First-principles data

## CsOs₂O₆ [Fd-3m]
revTPSS results
sound velocity, longitudinal: 5.76 km/s
transverse sound velocity: 3.35 km/s
characteristic Debye temperature Θ: 450 K
observed: Debye temperature 232 K (β-pyrochlore)

## gamma-titanium aluminide
revPBE+D3 results
net magnetic moment μ: 0.00 μ_B/atom

## MnP-type nickel monosilicide [Pnma]
LAK results
a: 5.170 Å
cell length b: 3.352 Å
c lattice constant: 5.656 Å
observed: a = 5.182, b = 3.334, c = 5.619 Å (powder X-ray diffraction, on the paper's own axes)

## wurtzite indium nitride [P6₃mc]
PBEsol results
formation energy per atom: 0.00 eV/atom
observed: formation enthalpy -4.2 kcal/mol (298 K)

## cubic mercury telluride [F-43m]
PBEsol, Reuss's bound at 300 K, on the crystal relaxed again in that results
bulk modulus: 41 GPa
observed: bulk modulus 44 GPa (cubic ZnS type, mean cation polyhedral modulus, equals crystal's by symmetry)

## anosovite-type tantalum(V) nitride
OFR2 results
V/N: 12.8 Å3/atom
observed: volume 12.82 Å³/atom (diffraction)

## scheelite-type strontium molybdate, geometry optimized with r2SCAN
LC-ωPBE results
calculated energy gap: 10.84 eV

## cubic aluminum phosphide
vdW-DF2 results
TO phonon frequency at Γ: 414 cm⁻¹
observed: zone-centre TO phonon 440 cm⁻¹ (300 K)